Simulation summary

formula & space group & case & functional & remark & result & experiment \\
\hline
C26H12Cl4GaSe14 & P21/m & - & r2SCAN+D3(BJ) & - & theoretical density 2.875 g/cm³; average nearest-neighbor distance 1.446 Å; cell length a 7.250 Å; unit cell dimension b 34.86 Å; lattice parameter c 7.901 Å; angle between the a and c axes of the conventional cell 108.3 ° & - \\
Cd$_{2}$HgZn$_{2}$Te$_{5}$ & I$\bar{4}$m2 & - & DFT-PBEsol & - & Debye temperature derived from elastic moduli 173.6 K & - \\
SrAg5 & F-43m & - & DFT-HSE06 & - & density of states within about 0.2 eV of the Fermi energy 0.398 states/eV per atom; polycrystalline shear modulus in the Voigt-Reuss-Hill approximation 13.18 GPa; E$_{Hill}$ 36.80 GPa; single-crystal elastic constant C11 74.07 GPa; single-crystal elastic constant C12 51.52 GPa; single-crystal elastic constant C44 14.62 GPa & - \\
CdHg$_{4}$Se$_{3}$Te$_{2}$ & Cm & - & DFT-r2SCAN & - & atomic volume 31.7 Å3/atom & - \\
LaFeCN & P4/nmm & under an applied pressure of 20 GPa & DFT-r2SCAN & - & ΔV/V$_{0}$ -8.165 % & - \\
nickel(II) tungstate (NiWO$_{4}$) & P2/c & - & B1WC & - & calculated E$_{g}$ 2.93 eV & band gap = 2.97 eV (wolframite) \\
Ga$_{6}$RuBa & P4/mmm & - & DFT-r2SCAN & - & theoretical density 6.804 g/cm³; average nearest-neighbor distance 2.663 Å; cell length a 4.393 Å; lattice parameter c 8.306 Å; avg. NN distance at the Ru site (8 neighbors) 2.570 Å & - \\
K$_{2}$CuC$_{2}$O$_{6}$ & Fdd2 & - & DFT-PBEsol & - & magnetic moment per atom 0.09 μ_B/atom & - \\
Pb$_{3}$Sn$_{2}$S$_{2}$Te$_{3}$ & R3m & - & DFT (LDA) & - & atomic volume 28.9 Å3/atom & - \\
RaAgSF & P4/nmm & ε_[001] = +1.5%, uniaxial & DFT-HSE06 & - & mean lateral strain ε$_{lat}$ -0.482 % & - \\
BaCr$_{2}$O$_{5}$ & Pmmn & uniaxial [001] strain of +4.5%, laterally clamped & r2SCAN+rVV10 & - & E$_{strain}$ 5.397 meV atom⁻¹; σ (uniaxial, tension positive) 2.791 GPa & - \\
MnP-type PdSn & - & uniaxial [100] strain of +1.5%, laterally clamped & vdW-DF2 & - & calculated E$_{g}$ 0.00 eV & unstrained PdSn (B31, Pnma): band gap = 0 eV (a metal, no gap) \\
Ag$_{2}$PtCu$_{4}$Al$_{3}$ & P3m1 & - & DFT-r2SCAN & - & calculated E$_{g}$ 0.00 eV & - \\
Ca$_{2}$Ir$_{4}$LiSi$_{3}$ & P$\bar{4}$m2 & - & DFT-PBEsol & - & atomic volume 16.3 Å3/atom & - \\
Ru$_{2}$B$_{3}$ & P6$_{3}$/mmc & -1% isotropic strain within the (11$\bar{2}$0) plane & PET-MAD-S 1.6 (machine-learned potential) & - & atomic volume 9.3 Å3/atom & unstrained Ru2B3 (P63/mmc): volume = 9.36 Å³/atom (diffraction) \\
CrMnSb2O8 & Cmmm & - & PBEsol+DMFT & - & maximum dynamically screened moment of a d shell in the paramagnetic state 3.881 Bohr magnetons; largest equal-time local magnetic moment of any d shell 3.953 Bohr magnetons & - \\
Ta$_{4}$AlW$_{5}$ & P4/mmm & -1.2% isotropic strain within the (100) plane & DFT-PBEsol & - & atomic volume 16.1 Å3/atom & - \\
NbCrMo$_{2}$C$_{2}$N$_{2}$ & P$\bar{3}$m1 & ε_[11$\bar{2}$0] = -1.5%, uniaxial & PET-OMat-S (machine-learned potential) & - & E$_{strain}$ 3.519 meV atom⁻¹; σ (uniaxial, tension positive) -7.509 GPa & - \\
Zr2TiCo3Cu6 & Fmmm & -0.8% biaxial strain in the (001) plane & PET-OMat-S (machine-learned potential) & - & E$_{strain}$ 1.200 meV atom⁻¹; average in-plane stress (tensile positive) -1.798 GPa & - \\
BaRuNi3O8 & R-3m & - & DFT-PBEsol & doubtful & E$_{form}$ -1.24 eV atom⁻¹ & - \\
Mo3Co3Ag2 & Pmm2 & - & DFT-PBEsol & - & calculated E$_{g}$ 0.00 eV & - \\
Eu$_{2}$Zn$_{7}$Al & P$\bar{4}$m2 & ε_[110] = +2%, uniaxial & AM05+U & - & magnetic moment per atom 1.43 μ_B/atom & - \\
Na$_{4}$TaNb$_{3}$N$_{8}$ & P$\bar{4}$ & - & DFT-r2SCAN & - & calculated E$_{g}$ 2.85 eV & - \\
Pd$_{7}$PbSb$_{2}$ & Fmmm & - & r2SCAN-L & - & density of states within about 0.2 eV of the Fermi energy 0.338 states/eV per atom & - \\